Mg4SeTe7Zn4 (Pmm2) by PBEsol -> volume per atom 29.7 Å³ per atom
AgInTe2 (Pna21), (010) surface, 4.5 Å film by r2SCAN -> E_surf 0.25 J/m^2
SrZnGa2 (Cmcm), (010) surface, 10.6 Å film by HSE06 (remark: doubtful: it includes the strain energy of another functional's geometry) -> E_surf 0.63 J/m^2
Cr2GaSe8V2 (Imm2), neutral Se vacancy (Vac_Se) (next to 2 Cr and 1 V), cell size N_atoms = 26 by PBEsol+DMFT -> max. long-lived d moment (PM state) 3.746 μB, largest equal-time local magnetic moment of any d shell 3.899 μB
chalcopyrite ZnSiP2 (I-42d) by HSE06 -> K_0 92 GPa; vs observed: bulk modulus = 97.5 GPa (powder)
AsMg2Ni3 (P63/mmc), (10-10) slab, film thickness 4.3 Å by HSEsol -> calculated energy band gap 0.00 eV
Mg2Au3Ag4 (C2/m), (001) surface, 8.1 Å film by r2SCAN+SOC -> WF 4.68 eV
GeO4Sr2 (P21/c) by r2SCAN+D3(BJ) (remark: doubtful: it includes the strain energy of another functional's geometry) -> formation enthalpy -2.80 eV per atom
Hf3S5Te (P31m), neutral Te vacancy (V_Te), 54 atoms per supercell, pure elements as reference by r2SCAN+D3(BJ) (remark: doubtful) -> formation enthalpy 2.96 eV
MgN2Zr (I41/amd), (110) slab, film thickness 14.1 Å by HISS -> calculated energy band gap 2.38 eV
NiPt8 (I4/mmm) by optB88-vdW -> mean density of states in a window of roughly ±0.2 eV centred on E_F 1.651 states/eV per atom, spin polarization near the Fermi level -29.32 %, largest atomic spin magnetic moment 0.818 μB
Co2EuP2 (I4/mmm) by r2SCAN (remark: doubtful: it relaxed to a cell whose proportions differ from the given one's by over 8%) -> mean density of states in a window of roughly ±0.4 eV centred on E_F 0.979 states/eV per atom, spin polarization near the Fermi level 58.03 %, largest atomic spin magnetic moment 6.798 μB
GaSc2Sn3, (001)-oriented slab, slab thickness of about 8 Å, indexed in the ordered cell, Sn atoms nearest the surface replaced with Zn by PBEsol -> WF 3.25 eV
Hf5In (P-62m), (10-10) slab, film thickness 4.7 Å by BEEF-vdW -> calculated energy band gap 0.00 eV
CdS2TeZn2 (Imm2) by HSE06 -> calculated largest energy gap near the Fermi level 1.502 eV, calculated E_gap (HOMO-LUMO) 1.502 eV
Sn4SiGe3 (P3m1) by r2SCAN -> volume per atom 28.3 Å³ per atom
Cd7HgS7Se (R3m), neutral Cd vacancy (V_Cd) (site 7 of 7), cell size N_atoms = 48 by HSE06 (remark: doubtful: the moment doesn't fit the electron count, so bands are partly filled on this k-mesh) -> calculated largest energy gap near the Fermi level 1.165 eV, calculated E_gap (HOMO-LUMO) 0.000 eV, M_tot per cell 1 μB, largest atomic spin magnetic moment 0.332 μB
BiHInRb (R3m), neutral Bi vacancy (V_Bi), cell size N_atoms = 32 by PBEsol (remark: doubtful: the moment doesn't fit the electron count, so bands are partly filled on this k-mesh) -> M_tot per cell 0.556 μB, largest atomic spin magnetic moment 0.019 μB
TiNb7Al4C4 (P3m1), Ge substituting for C (site 2 of 4), 6.25% Ge by HSE06 -> mean density of states in a window of roughly ±0.4 eV centred on E_F 0.290 states/eV per atom
Nb2C (Pnma), Ta substituting for Nb (site 2 of 2), 1 in 16 by r2SCAN+SOC -> mean density of states in a window of roughly ±0.4 eV centred on E_F 0.358 states/eV per atom
2H-NbSe2 (P63/mmc), Mo substituting for Nb, 1 in 8 by LDA -> mean density of states in a window of roughly ±0.4 eV centred on E_F 0.687 states/eV per atom
AlPt3 (P4/mbm), substitutional Sc on the Pt site (Sc_Pt) (site 3 of 3), on 1 of 24 sublattice sites by PBEsol -> mean density of states in a window of roughly ±0.4 eV centred on E_F 0.437 states/eV per atom
C9GeMo2Si6W2 (Pm), short dopant–dopant distance by PBEsol -> mean density of states in a window of roughly ±0.4 eV centred on E_F 0.376 states/eV per atom
Br4FeTl (Pnna), (001) slab, film thickness 5.1 Å by r2SCAN (remark: not the ground state) -> IP 7.08 eV